Computed values

compound, space group, functional, result, experimental value
BaNb2O6, P21/c, PBE, computed bandgap energy 2.81 eV, "BaNb2O6 (C2221): band gap = 3.77 eV (powder, diffuse reflectance)"
YPtSi, P-6m2, "a learned potential, harmonic, on a structure that the potential relaxed and DFT didn't", "lowest Γ-point optical phonon frequency from a machine-learned potential (negative if imaginary) -34 cm^-1; MLIP highest zone-center phonon frequency without the non-analytical correction 372 cm^-1; lowest cell-doubling zone-boundary phonon frequency (MLIP, imaginary modes shown as negative) 24 cm^-1; imaginary soft-mode frequency from an ML potential (most negative value, 0 if none) -34 cm^-1; MLIP maximum phonon frequency 372 cm^-1", -